First-principles data

RuTiO3 in R3c, #161 / DFT (PBEsol) / enthalpy of formation: -2.10 eV/atom
Hf4SiC in Imma, #74 / rev-vdW-DF2 (remark: doubtful: it includes the strain energy of another functional's geometry) / enthalpy of formation: -0.35 eV/atom
GdCu4Al8 in I4/mmm / PBE+U / enthalpy of formation: -0.30 eV/atom
ordered Cd0.5Zn0.5Se in P3m1, #156 / MACE-MPA-0 (machine-learned potential) / enthalpy of formation: -0.66 eV/atom
AlScO3 in I4/mcm, #140 / DFT (PBEsol) (remark: doubtful: it includes the strain energy of another functional's geometry) / enthalpy of formation: -3.15 eV/atom
Ag3Cu3Al2 in R-3m / DFT (PBE) (remark: doubtful: it includes the strain energy of another functional's geometry) / enthalpy of formation: -0.04 eV/atom
Al6N3PAs2 in Cm / revPBE+D3(BJ) / enthalpy of formation: -0.68 eV/atom
Ba3SrSn2O8 in Amm2 / r2SCAN meta-GGA / enthalpy of formation: -2.65 eV/atom
NaCdO2 in P4/mmm, #123 / SevenNet-0 (machine-learned potential) / enthalpy of formation: -0.93 eV/atom
NbVO4 in Cmmm, #65 / DFT (PBE) (remark: doubtful: it includes the strain energy of another functional's geometry) / enthalpy of formation: -2.47 eV/atom
Ti2SrBa3O8 in Amm2, #38 / DFT (PBEsol) / enthalpy of formation: -3.14 eV/atom
gamma AlTi / DFT (PBE) / enthalpy of formation: -0.41 eV/atom [expt.: formation enthalpy = -72.7 kJ/mol]
HfTiZr2S8 in I-42m / DFT (PBE) / enthalpy of formation: -1.26 eV/atom
CuPt-ordered GaP0.5As0.5 / DFT (PBE) / enthalpy of formation: -0.37 eV/atom
CaSrTi2O6 in P4/mmm / revTPSS (remark: doubtful: it includes the strain energy of another functional's geometry) / enthalpy of formation: -3.15 eV/atom
Ni4GePt in P-6m2 / BLYP (remark: doubtful: it includes the strain energy of another functional's geometry) / enthalpy of formation: 0.02 eV/atom
WZrTe8 in P422, #89 / SCAN (remark: doubtful: it includes the strain energy of another functional's geometry) / enthalpy of formation: -0.28 eV/atom
GaAl2B3N6 in Cm / SevenNet-0+D3(BJ) (machine-learned potential) / enthalpy of formation: -0.96 eV/atom
FeCo in P-6m2, #187 / DFT (PBE) (remark: doubtful) / enthalpy of formation: 0.16 eV/atom
WS2 in Pnma / r2SCAN meta-GGA (remark: doubtful: it includes the strain energy of another functional's geometry) / enthalpy of formation: -0.32 eV/atom [expt.: WS2 (P63/mmc): formation enthalpy = -259.4 kJ/mol (thermochemical tables)]
PdCo2VSi2 in P21/m, #11 / SevenNet-l3i5 (machine-learned potential) / enthalpy of formation: -0.57 eV/atom
Ga3InSb2N6 in P3m1, #156 / DFT (PBE) (remark: doubtful: it includes the strain energy of another functional's geometry) / enthalpy of formation: 0.18 eV/atom
MoGePt in I4mm, #107 / MACE-MPA-0 (machine-learned potential) (remark: doubtful: it relaxed to a cell whose proportions differ from the given one's by over 8%) / enthalpy of formation: -0.09 eV/atom
MoWS4 in P-3m1 / PBE+D3(BJ) / enthalpy of formation: -0.98 eV/atom
ordered Ga0.5Al0.5P in R3m, #160 / DFT (PBEsol) / enthalpy of formation: -0.30 eV/atom
AlInScN3 in Cm, #8 / vdW-DF-C09 (remark: doubtful: it includes the strain energy of another functional's geometry) / enthalpy of formation: -1.29 eV/atom
Na2GeS3 in Cmc21, #36 / DFT (PBEsol) / enthalpy of formation: -0.83 eV/atom
Co2Mn in P-3m1, #164 / DFT-LDA / enthalpy of formation: -0.02 eV/atom
Pb3Si in R3m, #160 / r2SCAN meta-GGA / enthalpy of formation: 0.34 eV/atom
GaAl5Y2N8 in P4/mmm, #123 / PET-OMat-S (machine-learned potential) / enthalpy of formation: -0.96 eV/atom
BiAlPb2O6 in Fm-3m, #225 / r2SCAN meta-GGA / enthalpy of formation: -1.60 eV/atom
Ti2BiKO6 in Fm-3m, #225 / r2SCAN meta-GGA / enthalpy of formation: -2.56 eV/atom